DFT results

an estimate of Ce³⁺'s light (PBEsol ΔSCF and a learned potential's force constants, scaled to measurement) run on LiGdO2 (Pnma) finished: predicted energy of the 5d–4f luminescence of Ce³⁺ = 2.62 eV
r2SCAN0 run on Hf12Sn3TaO32 (P1) (remark: the magnetic order is undecided) finished: highest magnetic moment on any atom = 0.37 μ_B, μ_0M_s = 0.02 T